Computed values

KAs4O6Br (P6/mmm) was studied in r2SCAN+rVV10, where its V/N equals 17.5 A^3/atom. In the lab, it shows a volume of 17.91 Å³/atom (diffraction). Within r2SCAN+U, CaNi3O4 (Pm-3n) is found to have a V/N of 9.9 A^3/atom. Within r²SCAN, KNaTiF6 (P4/nmm) is found to have a V/N of 15.8 A^3/atom. NaMnVO4 (P-3) was studied in r2SCAN+U, where its V/N equals 13.8 A^3/atom. As measured, NaMnVO4 (Pnma) has a volume of 12.49 Å³/atom (293 K, diffraction). Within r2SCAN+rVV10, SrCu4P2 (R-3m) is found to have a V/N of 15.4 A^3/atom. Within r²SCAN, Mg2Co2O(OH)7 (P1) is found to have a V/N of 7.7 A^3/atom. Rb2Cu3V2S8 (C2) was studied in r²SCAN, where its V/N equals 24.3 A^3/atom. PtScF6 (P-1) was studied in r²SCAN, where its V/N equals 13.8 A^3/atom.